Simulation summary

When marcasite P2Ru (structure from r2SCAN relaxation) is calculated with G₀W₀@r2SCAN, plus r2SCAN's shift by spin-orbit coupling, the calculated smallest direct gap is 1.37 eV.
We ran DFT (r2SCAN) on cubic Cu3N (remark: without LO-TO splitting) and found that its top zone-centre optical mode is 668 cm⁻¹. Experiment gives Cu3N (cubic anti-ReO3, Pm-3m) a highest zone-centre phonon of 629.1 cm⁻¹ (film, FTIR reflectivity and transmissivity).
When CsCl-type CoHf is calculated with optB86b-vdW, the cell parameter a is 3.122 Å. When it is measured, a = 3.164 Å (diffraction).
When InMnNi2 (space group No. 225) is calculated with r2SCAN+D4, the cell volume per atom is 13.6 Å^3/atom. As measured, it has a volume of 14.01 Å³/atom (diffraction).
We ran LAK on rock-salt AgBr and found that its C33 is 57.4 GPa, its C44 is 9.4 GPa and its C66 is 9.4 GPa. Experiment gives it a C44 of 7.3 GPa (single crystal, 298 K).
We ran LC-ωPBE on O7V4 (space group No. 2) (geometry: r2SCAN+U) and found that its calculated energy gap is 7.16 eV. When it is measured, the band gap is 0.15 eV.
When titanite-type CaO5Si2 (space group No. 15) is calculated with HSEsol, Reuss's bound, as under hydrostatic pressure, the incompressibility is 179 GPa. Measurements on CaO5Si2 (C2/c) find a bulk modulus of 178.2 GPa (titanite structure, A2/a, isothermal, high-pressure phase, K' fixed at 4, high-pressure X-ray diffraction).
When SrMgF4 (space group P21) (on the r2SCAN structure) is calculated with HISS, the calculated energy gap is 10.28 eV.
We ran r2SCAN0 on Cu3KS2 (space group No. 12) and found that its cell parameter a is 14.735 Å, its length of lattice vector b is 3.915 Å, its cell parameter along the c axis is 8.179 Å and its β is 113.45 degrees. Experiment gives Cu3KS2 (C2/m) a = 14.773, b = 3.946, c = 8.182 Å (single crystal, X-ray diffraction, on the paper's own axes).
When rhombohedral AlO3Pr is calculated with AM05, the incompressibility is 196 GPa.
When tetragonal BMn2 (space group No. 140) is calculated with rVV10 (remark: in its own antiferromagnetic order), the magnetic moment is 0.00 Bohr magnetons per atom.
We ran AM05 on Ni2B (space group I4/mcm) and found that its cell volume per atom is 8.5 Å^3/atom. As measured, Ni2B (I4/mcm) has a volume of 8.82 Å³/atom (diffraction).
When Ba2InSbSe5 (space group No. 36) is calculated with rev-vdW-DF2, the calculated smallest direct gap is 1.10 eV.
When Ag8GeS6 (space group No. 33) is calculated with B3LYP (remark: it relaxed far from the starting structure), the calculated smallest direct gap is 1.84 eV. Experimentally, it has a band gap of 1.39 eV (single crystal, photocurrent quantum yield spectra).
We ran DFT-PBE on Th3P4-type Nd3Te4 (remark: 4f moments left out) and found that its magnetic moment is 0.00 Bohr magnetons per atom.
We ran PBE+D3 on AgIO3 (space group No. 29) and found that its calculated energy gap is 2.24 eV. As measured, it has a band gap of 3.4 eV (approximate value).